First-principles data

Compound & Space group & System & Method & Remark & Result & observed \\
\hline
ordered InAs0.75Sb0.25 & Amm2 & - & GGA-PBEsol & - & longest distance from As to its first shell of neighbours 2.685 Å & - \\
GeSSe & - & two-dimensional crystal & GGA-PBEsol & doubtful & ionization energy 5.94 eV & - \\
Sn & P63/mmc & - & GFN1-xTB (tight binding) & - & volume 34.5 Å³/atom & Sn (I41/amd): volume = 27.05 Å³/atom (diffraction) \\
Ta5W2C7 & R-3m & - & GGA-PBE & - & energy of formation -0.41 eV/atom & - \\
TaNb2Sb3 & Cm & - & GGA-PBE & without LO-TO splitting & top optical phonon 230 cm-1 & - \\
MnFePdNi & P4mm & - & r2SCAN meta-GGA & - & volume 13.1 Å³/atom & - \\
Nb3W3C2N4 & Cm & - & SevenNet-0 (machine-learned potential) & - & shear modulus (Hill average) 52.21 GPa; Young's modulus (Hill average) 144.8 GPa; Poisson's ratio (Hill average) 0.387; longitudinal speed of sound in a polycrystal 4.928 km/s; transverse speed of sound in a polycrystal 2.119 km/s; elastic Debye temperature 322.1 K & - \\
GaAlPSb & P3m1 & - & GGA-PBEsol & - & lowest optical phonon at the zone centre (negative if imaginary) 50.58 cm⁻¹ & - \\
ordered Mg0.5Zn0.5O & Pmc21 & -2% uniaxial strain along [100] & GGA-PBEsol & - & lowest optical phonon at the zone centre (negative if imaginary) 91.41 cm⁻¹ & - \\
Li2O & Fm-3m & at 16 GPa & rigid-ion Morse (force field) & - & volume 7.5 Å³/atom & Li2O (Fm-3m) at ambient pressure: volume = 8.19 Å³/atom (diffraction) \\
CdHg2Te3 & P3m1 & - & MACE-MPA-0+D3(BJ) (machine-learned potential) & - & volume 35.3 Å³/atom & - \\
ordered Ga0.5Al0.5N & P3m1 & -2.4% biaxial strain in the (0001) plane & DFT-LDA & - & volume 10.3 Å³/atom & - \\
NaBaCo2F7 & Imma & - & PBE+U & - & volume 14.7 Å³/atom & - \\
ZnGeN2 & P21/c & - & GGA-PBE & - & shortest distance from Zn to another atom 2.002 Å & - \\
SiC & P63/mmc & - & HSE06@PBE & - & calculated band gap 1.59 eV & SiC (4H, P63mc): band gap = 3.2 eV (scanning tunnelling spectroscopy) \\
NaRhO2 & Fd-3m & - & revPBE & - & calculated smallest direct gap 1.316 eV & NaRhO2 (R-3m): band gap = 1.8 eV (298 K, UV-vis diffuse reflectance) \\
HfNbO4 & Pmn21 & - & GGA-PBEsol & - & energy of formation -2.90 eV/atom & - \\
rutile HfO2 & P42/mnm & - & GGA-PBEsol & - & volume 12.3 Å³/atom & HfO2 (P21/c): volume = 11.53 Å³/atom (diffraction) \\
Re2FeCu & Pmm2 & - & GGA-PBE & - & density of states within about 0.2 eV of the Fermi level 0.760 states/eV per atom; mean Fermi velocity 3.688 10⁵ m/s; spin polarisation near the Fermi level -5.74 %; largest spin moment on one atom 1.673 μB & - \\
NiAg2Cu4 & I4mm & -4.5% biaxial strain in the (001) plane & DFT-LDA & - & density of states within about 0.2 eV of the Fermi level 0.402 states/eV per atom & - \\
MnPtBi & P42/mmc & - & rev-vdW-DF2 & - & energy of formation 0.10 eV/atom & - \\
MnGaS2I & P2/m & - & r2SCAN meta-GGA & - & volume 24.9 Å³/atom & - \\
Al2AsSb & R3m & -1% uniaxial strain along [11-20] & GGA-PBEsol & - & volume 25.9 Å³/atom & - \\
ordered TiSi0.5Ge0.5 & Pmmm & +1.2% biaxial strain in the (100) plane & GGA-PBE & - & longest distance from Si to its first shell of neighbours 2.957 Å; strain normal to the (100) plane -1.043 % & - \\
PbGe3 & P63mc & - & PET-OMat-S (machine-learned potential) & - & lowest optical phonon at the zone centre (negative if imaginary) 26.63 cm⁻¹ & - \\
CaTaO3 & Pm-3m & - & GGA-PBE & - & calculated band gap 0.00 eV & - \\
Rb2Ni3S4 & Fmmm & - & WC & - & volume 21.5 Å³/atom & - \\
Ru2Ni & C2/m & -1% biaxial strain in the (001) plane & GGA-PBEsol & - & density of states within about 0.2 eV of the Fermi level 1.173 states/eV per atom; energy relative to the unstrained cell 4.033 meV/atom; mean in-plane stress, positive in tension -5.116 GPa & - \\
TaVC2 & P4/mmm & - & GGA-PBEsol & - & elastic constant C13 119.1 GPa; elastic constant C33 745.2 GPa; elastic constant C44 187.1 GPa; Poisson's ratio (Hill average) 0.218; longitudinal speed of sound in a polycrystal 7.721 km/s; transverse speed of sound in a polycrystal 4.634 km/s & - \\
Ba2ScTaO6 & Pmm2 & - & GGA-PBEsol & - & volume 13.8 Å³/atom & - \\
Ba3SnO4 & - & sheet, +2% uniaxial strain along a shortest lattice vector & GGA-PBEsol & doubtful & calculated band gap 0.76 eV & - \\
ordered ZnS0.5Se0.25Te0.25 & P3m1 & P3m1 order with 40% unlike pairs & GGA-PBE & doubtful: it includes the strain energy of another functional's geometry & energy relative to the P3m1 order with 20% unlike pairs 1.039 meV/atom & - \\